Simulation summary

Task: estimate the PBE result for HfZrO4 (space group I41/a) (+3% biaxial strain in the (001) plane).
Answer: volume per atom 12.0 Å³ per atom

Task: estimate the GFN1-xTB (tight binding) result for CoPtNi2Si4 (space group P21/m) (-0.8% biaxial strain in the (001) plane) (remark: doubtful: it relaxed to a cell whose proportions differ from the given one's by over 8%).
Answer: volume per atom 13.9 Å³ per atom

Q: What does WC give for AlRu2W (space group Fm-3m, no. 225)?
A: The theoretical VBM–CBM gap is 0.00 eV.

Q: What does HSE06 give for CaCrF4 (space group I4/mcm) (spins ferromagnetic)?
A: The net magnetic moment μ is 0.67 Bohr magnetons per atom.

Task: estimate the PBE result for Co4CuRu (space group C2/m, no. 12).
Answer: volume per atom 11.6 Å³ per atom

Task: estimate the PBE+rVV10L result for Cu (uniaxially strained by +2% along [111]).
Answer: Fermi-level density of states 0.305 states/eV per atom, average band velocity magnitude at E_F 10.88 10⁵ m/s, E(ε) − E(0) 2.682 meV per atom and axial stress under uniaxial loading (tensile positive) 3.598 GPa

Task: estimate the MACE-MPA-0 (machine-learned potential) result for Ta3VS10 (space group Pmm2) (at 2 GPa).
Answer: volume per atom 21.4 Å³ per atom

Experiment gives unstrained GaN (P63mc) a volume of 11.52 Å³/atom (diffraction).
Q: What does GFN1-xTB (tight binding) give for GaN (-0.75% biaxial strain parallel to (0001))?
A: The volume per atom is 12.8 Å³ per atom.

In experiments on AlO4Ta (C2/m), the volume is 11.73 Å³/atom (diffraction).
Q: What does PBEsol give for AlO4Ta (space group C2/m, no. 12)?
A: The volume per atom is 11.8 Å³ per atom.

Task: estimate the PBEsol result for HfO6Sr2Ti (space group P4/mmm, no. 123) (uniaxially strained by -3% along [100]) (remark: doubtful).
Answer: hole eff. mass (directional harmonic avg.) 1.207 mₑ

Q: What does PBEsol give for Ge4Ni3Pt (space group R3, no. 146)?
A: The mass density is 10.16 g/cm³, the average distance from each atom to its closest neighbor is 2.477 Å, the a-axis length is 6.904 Å and the Ge-site bond length averaged over the 13 nearest neighbours is 2.756 Å.

Q: What does PBEsol give for Sn3Sr4 (space group I-43d, no. 220) (constrained to the Sr4Bi3 lattice)?
A: The theoretical VBM–CBM gap is 0.00 eV.

Q: What does r2SCAN+rVV10 give for GeMoSi (space group I4mm, no. 107) (under biaxial strain of +3% in the (001) plane, other dimensions fixed) (remark: doubtful)?
A: The N(E) within ~0.2 eV of E_F is 0.086 states/eV per atom.

Task: estimate the PBE+D3(BJ) result for ReSe8W3 (space group P-6m2, no. 187).
Answer: lowest optical-branch frequency at the BZ center (negative for an imaginary mode) 18.87 cm^-1

Task: estimate the LDA (VWN) result for ReSSe3W (space group P3m1, no. 156).
Answer: N(E) within ~0.2 eV of E_F 0.461 states/eV per atom

Task: estimate the PBE result for As4CMoW4 (space group P3m1, no. 156) (-0.75% biaxial strain parallel to (11-20)).
Answer: volume per atom 15.0 Å³ per atom